| Crystal | Symmetry | Case | measured | Theory | Remark | Result |
|---|---|---|---|---|---|---|
| SnCd4Se5 | I-4 | - | - | AM05 | doubtful: it includes the strain energy of another functional's geometry | formation energy per atom -0.48 eV per atom |
| Sc3CuRh2Ga3 | P-62m | - | - | PET-OMAD-S (machine-learned potential) | - | Hill shear modulus 31.33 GPa; VRH-averaged elastic modulus E 85.79 GPa; elastic constant C11 163.7 GPa; elastic constant C12 85.23 GPa; elastic constant C13 104.4 GPa; elastic constant C33 104.8 GPa |
| TiNbPtAl5 | Pmm2 | - | - | WC | - | density of states within about 0.2 eV of the Fermi energy 0.495 states/eV per atom |
| rocksaline MgMoN2 | - | - | volume = 9.68 Å³/atom (298 K, diffraction) | vdW-DF3-opt1 | - | average volume per atom 9.6 A^3/atom |
| kesterite Cu2ZnGeS4 | I-4 | +3% biaxial strain in the (110) plane | - | rev-vdW-DF2 | - | total energy per atom referenced to zero strain 14.25 meV/atom; mean in-plane stress σ_∥ (positive = tensile) 3.836 GPa |
| BaAl2Ge2O8 | P-3 | - | BaAl2Ge2O8 (C2/c): volume = 15.11 Å³/atom (diffraction) | PET-OMat-S (machine-learned potential) | - | average volume per atom 16.2 A^3/atom |
| TaIrGe | F-43m | - | - | mBJ | - | orientationally averaged effective hole mass (harmonic average) 0.668 m₀ |
| Sc4In2AsTe | Cmmm | - | - | DFT (r2SCAN) | - | formation energy per atom -0.79 eV per atom |
| Na2SnZrSe4 | P2/m | - | - | BEEF-vdW | - | average volume per atom 25.7 A^3/atom |
| MgCu2SnSe3Te | Cm | - | - | DFT (r2SCAN) | doubtful: the gap is so narrow that the bands may be inverted | average electron effective mass 0.06 m₀ |
| CaNiSi2 | R3m | - | - | DFT (PBEsol) | - | elastic constant C13 45.85 GPa; elastic constant C33 107.7 GPa; elastic constant C44 41.53 GPa; ħω_p (directional average) 4.021 eV; free-carrier plasma energy in the ab plane 4.424 eV; Drude plasma frequency for light polarized along c 3.060 eV |
| MgGe4Se5 | C2/m | - | - | DFT (PBEsol) | - | formation energy per atom -0.43 eV per atom |